Compound  Space group  System  Method  Remark  Result  measured
Ru2CO  I41/amd  -  PBEsol+DMFT  -  largest persistent d-electron local moment in the paramagnet 0.210 μ_B; maximum short-time (τ = 0) d-shell moment 1.511 μ_B; quasiparticle mass enhancement 1.279  -
rhombohedral In4AlN2As3  R3m  -  SevenNet-l3i5 (machine-learned potential)  -  lowest zone-centre optic mode frequency (negative when imaginary) 29.59 cm⁻¹  -
rhombohedral Mn4STe3  R3m  -  GAM  not the ground state  magnetic moment 2.50 Bohr magnetons per atom  -
cubic ZnN  F-43m  -  BEEF-vdW  -  density of states within about 0.2 eV of the Fermi energy 0.846 states/eV per atom; Fermi-surface average of v_F 4.182 10⁵ m/s  -
rhombohedral Os4Si3Ge  R3  -  DFT-PBEsol  -  second-order elastic constant C13 124.7 GPa; second-order elastic constant C33 412.9 GPa; second-order elastic constant C44 74.49 GPa; Poisson's ratio (Hill) 0.335; polycrystalline longitudinal sound velocity 4.889 km s⁻¹; transverse sound velocity v_t of the polycrystalline aggregate 2.434 km s⁻¹  -
InAlB2P4  Pmm2  -  DFT-HSE06  -  formation energy -0.16 eV atom⁻¹  -
tetragonal LaCuAl2Ga  I4mm  (001)-plane biaxial strain: -3%  DFT-r2SCAN  -  volume per atom 18.7 Å³/atom  -
Sr3Sc2O6  I4/mmm  -2.4% biaxial strain in the (001) plane  vdW-DF3-opt1  -  calculated min. direct gap 2.473 eV  -
monoclinic CoFBr  P2_1/m  -  r2SCAN+rVV10  -  ⟨d⟩ from the Br site to its 3 NNs 2.544 Å  -
rhombohedral InS  R-3m  (0001)-plane biaxial strain: -1%  DFT (LDA)  -  volume per atom 24.9 Å³/atom  unstrained InS (Pnnm): volume 23.29 Å³/atom (diffraction)
tetragonal CaPtN  P4_2/mmc  -  DFT-PBEsol  -  lowest zone-centre optic mode frequency (negative when imaginary) 63.24 cm⁻¹  -
orthorhombic Hg2Cd2SeTe3  Fmm2  -  PET-OMAD-S (machine-learned potential)  -  formation energy -0.28 eV atom⁻¹  -
tetragonal MnAgZnIn  P4mm  -  DFT-HSE06  doubtful: it relaxed to a cell whose proportions differ from the given one's by over 8%  magnetic moment 0.98 Bohr magnetons per atom  -
HgZnPb2Bi4  I-4  -  DFT (LDA)  without LO-TO splitting  highest optical phonon frequency at Γ 167 cm⁻¹  -
rhombohedral Ti2V3Cr  R-3m  -  DFT-r2SCAN  -  volumetric mass density 5.776 g/cc; average nearest-neighbor distance ⟨d_NN⟩ 2.531 Å; lattice parameter a 5.130 Å; unit-cell parameter c 11.37 Å; ⟨d⟩ from the Ti site to its 16 NNs 2.947 Å  -
fluorite-type CoSi2  Fm-3m  -  HSE03  -  lowest zone-centre optic mode frequency (negative when imaginary) 339.1 cm⁻¹  -